First-principles data

K2NiF4-type Rb2ZnF4 by PBE (remark: doubtful) -> hole eff. mass (directional harmonic avg.) 1.253 m₀
Sc2AlN3 (space group P-3m1), at 3 gigapascals by PBEsol -> computed lowest direct bandgap 1.753 eV
MoRu3 (space group Imm2), +0.75% [001] uniaxial strain by PBEsol -> DOS within ~0.2 eV of EF 0.846 states/eV per atom, mean Fermi velocity ⟨vF⟩ 4.948 10⁵ m/s, E(ε) − E(0) 1.027 meV per atom, stress along the uniaxial loading direction (positive for tension) 3.309 GPa
ordered HgS0.5Se0.5 (space group R-3m) by PET-OMat-S (machine-learned potential) -> cell volume per atom 23.1 Å³ per atom
NbWCo4 (space group F-43m) by MACE-MPA-0 (machine-learned potential) -> cell volume per atom 12.4 Å³ per atom
alpha-PbO2-type GeO2 (space group Pbcn) by PBE -> bulk modulus B0 205 GPa [experimental value: bulk modulus 256 GPa (powder, diamond-anvil X-ray diffraction)]
ZrNbO4 (space group R-3m), -2.25% [11-20] uniaxial strain by PBE -> cell volume per atom 10.8 Å³ per atom
Sc2InN3 (space group Immm), -1% uniaxial strain along [010] by PBE -> largest In–ligand distance in the first coordination shell 2.366 angstrom, mean lateral strain ε_lat 0.291 %